Simulation summary

GeBi$_2$Te$_4$ (R$\bar{3}$m), under uniaxial strain of -1% in the [0001] direction by r2SCAN+rVV10 -> a-axis length 4.342 Å, c lattice constant 41.55 Å, calculated density 7.348 g/cm3, average nearest-neighbor distance ⟨d$_{NN}$⟩ 3.027 Å, shortest center-to-vertex distance in the Bi coordination polyhedron 3.050 Å, longest Bi–X distance (X = first-shell neighbor) 3.256 Å; vs observed: unstrained GeBi2Te4 (R-3m): a = 4.318, c = 41.217 Å (300 K, powder XRD); unstrained GeBi2Te4 (hexagonal, R-3m): density 7.54 g/cm³
Pb$_5$SnS$_5$Te (P3m1) by r2SCAN+rVV10 -> a-axis length 4.130 Å, c lattice constant 22.89 Å, calculated density 7.084 g/cm3, average nearest-neighbor distance ⟨d$_{NN}$⟩ 2.863 Å, shortest center-to-vertex distance in the S coordination polyhedron 2.832 Å, longest S–X distance (X = first-shell neighbor) 3.248 Å